Crystal & Symmetry & Case & experiment & Method & Remark & Formation energy per atom [eV atom⁻¹] \\
\hline
La$_{3}$Ni$_{2}$C$_{6}$ & No. 139 & - & - & r2SCAN & - & 0.7 \\
LiInGeSe$_{4}$ & No. 82 & - & - & r2SCAN & - & -0.7 \\
Hf$_{7}$Ru & No. 139 & - & - & MACE-MPA-0 (machine-learned potential) & doubtful: it relaxed to a cell whose proportions differ from the given one's by over 8% & -0.1 \\
Pt$_{5}$Cu & No. 189 & - & - & r2SCAN & - & 0.0 \\
Lu$_{2}$CoCuO$_{6}$ & No. 148 & - & - & HSE06 & doubtful: it includes the strain energy of another functional's geometry & -2.2 \\
LuGe$_{3}$ & No. 63 & - & - & r2SCAN & - & -0.4 \\
La$_{2}$CoAlO$_{6}$ & No. 148 & - & - & LDA & doubtful: it includes the strain energy of another functional's geometry & -3.1 \\
RhPd$_{4}$Zn$_{5}$ & No. 123 & - & - & HSE06 & doubtful: it includes the strain energy of another functional's geometry & -0.7 \\
PtCu$_{4}$In & No. 187 & - & - & MACE-MPA-0 (machine-learned potential) & - & 0.0 \\
CdGeTeO$_{6}$ & No. 163 & - & - & MACE-MPA-0 (machine-learned potential) & - & -1.5 \\
Cd$_{2}$SiGeP$_{3}$Bi & No. 1 & - & - & SCAN & doubtful: it includes the strain energy of another functional's geometry & -0.1 \\
NbIr & No. 10 & - & - & MACE-MPA-0 (machine-learned potential) & - & -0.5 \\
SrBi$_{2}$S$_{6}$ & No. 162 & - & - & r2SCAN & - & -0.4 \\
Sr$_{2}$ZrPdO$_{6}$ & No. 225 & - & - & HSE06 & - & -2.5 \\
ZrNi$_{3}$Ge$_{2}$ & No. 194 & - & - & r2SCAN & - & -0.5 \\
HfTi$_{3}$CrC$_{5}$ & No. 160 & - & - & PBEsol & - & -0.7 \\
BaSrCdP2 & Cmc21 & - & - & r2SCAN & - & -1.1 \\
YNbO$_{4}$ & No. 115 & - & - & rev-vdW-DF2 & doubtful: it includes the strain energy of another functional's geometry & -3.1 \\
C$_{4}$H$_{11}$NO$_{2}$S & No. 31 & - & - & r2SCAN+D3(BJ) & - & -0.4 \\
Ti2Mo5 & C2/m & - & - & r2SCAN & - & -0.1 \\
TiVPtS6 & Cm & - & - & r2SCAN+rVV10 & doubtful: it includes the strain energy of another functional's geometry & -1.0 \\
AuAgBr$_{5}$ & No. 12 & - & - & SevenNet-0 (machine-learned potential) & - & -0.3 \\
Tl$_{2}$CdGeS$_{4}$ & No. 121 & - & - & TM & - & -0.5 \\
TiCrNb$_{16}$ & No. 12 & - & - & MACE-MPA-0 (machine-learned potential) & - & 0.0 \\
FePt & Pm-3m & - & FePt (P4/mmm): formation enthalpy -46 kJ/mol (high-temperature direct synthesis calorimetry) & SCAN & not the ground state; doubtful: it includes the strain energy of another functional's geometry & -0.3 \\
Cu$_{2}$ZnZrSe$_{4}$ & No. 121 & - & - & PBEsol & - & -0.6 \\
Ti$_{15}$In$_{6}$Bi$_{2}$As & No. 69 & - & - & OFR2 & doubtful: it includes the strain energy of another functional's geometry & -0.2 \\
Na3BrI2 & Cm & P1 order & - & PET-OMat-S (machine-learned potential) & - & -1.4 \\
Hf$_{4}$InC$_{2}$Sb & No. 187 & - & - & PBEsol & - & -0.8 \\
InAlBP$_{3}$ & No. 44 & - & - & rSCAN & doubtful: it includes the strain energy of another functional's geometry & -0.2 \\
La$_{4}$PdO$_{8}$ & No. 65 & - & - & r2SCAN & - & -3.0 \\
V$_{3}$Re$_{4}$Si & No. 47 & - & - & HSE06 & doubtful: it includes the strain energy of another functional's geometry & -0.5 \\